Computed values

1. NdMoN3 in R3c: r²SCAN (remark: 4f moments left out) magnetization M 0.00 μB/atom
2. Li<sub>2</sub>MgMn<sub>3</sub>O<sub>8</sub> in P4<sub>3</sub>32, no. 212: r²SCAN magnetization M 0.64 μB/atom; vs experiment: net moment 0.643 μB/atom (roughly, at 1.8 K, by magnetisation measurements, on a polycrystal)
3. Nd<sub>3</sub>AsTe<sub>3</sub> in R3c, no. 161: r²SCAN+rVV10 (remark: 4f moments left out) magnetization M 0.00 μB/atom
4. BaAlSi in P2<sub>1</sub>3, no. 198: r²SCAN magnetization M 0.00 μB/atom
5. Ag3SiH2I3 in P21/m: r²SCAN magnetization M 0.00 μB/atom
6. KLa<sub>3</sub>B<sub>24</sub> in Im-3m, no. 229: r²SCAN magnetization M 0.00 μB/atom
7. MnNi2ZnN in P4/mmm: r²SCAN magnetization M 0.00 μB/atom
8. B2Bi2CuO7 in P-42_1m: HSE06+D3 (remark: the magnetic order is undecided) magnetization M 0.08 μB/atom
9. Ga<sub>2</sub>O<sub>3</sub> in Pnma, no. 62: PBEsol magnetization M 0.00 μB/atom
10. ordered BaGe<sub>1.5</sub>Si<sub>0.5</sub>O<sub>5</sub> in P2<sub>1</sub>, no. 4: HSE06 magnetization M 0.00 μB/atom
11. K<sub>24</sub>Mo<sub>11</sub>O<sub>45</sub> in Pm, no. 6: r²SCAN magnetization M 0.00 μB/atom
12. MgNb<sub>2</sub>O<sub>6</sub> in C2/c, no. 15: HSE06 magnetization M 0.00 μB/atom